1. trirutile-type MgO$_6$Ta$_2$: r²SCANh calculated direct gap E$_g$^dir 4.30 eV, calculated band gap with SOC 4.25 eV, mass per unit volume 7.86 g/cm^3, energy relative to competing phases 5 meV/atom; vs lab value: optical gap 4.28 eV (at an unstated temperature, from the absorption edge in transmission, on a single crystal), band gap 4.28 eV (absorption edge in optical transmission)
2. tetragonal AlIn$_2$Sb$_3$ (I-4m2, No. 119): Boltzmann equation in r²SCAN+rVV10 off-diagonal share of the lattice thermal conductivity at 300 K from r2SCAN Boltzmann transport 0.62 %, max/min LTC anisotropy at 300 K (DFT-r2SCAN + BTE) 1.70, lowest directional κ$_L$ at 300 K (r2SCAN, phonon BTE) 8.02 W m-1 K-1, average phonon linewidth-to-frequency ratio at 300 K from the Boltzmann transport equation with r2SCAN 0.76 %, isotropic average of the lattice thermal conductivity tensor at 300 K (Boltzmann transport, r2SCAN meta-GGA) 11.76 W m-1 K-1
3. hexagonal Sn$_3$Ti$_5$ (11-22) surface (P6$_3$/mcm, No. 193): DFT-r2SCAN vacuum work function 4.04 eV
4. orthorhombic GaGe$_3$La$_3$ (Imm2, No. 44): DFT-r2SCAN volume per atom 25.6 Å3/atom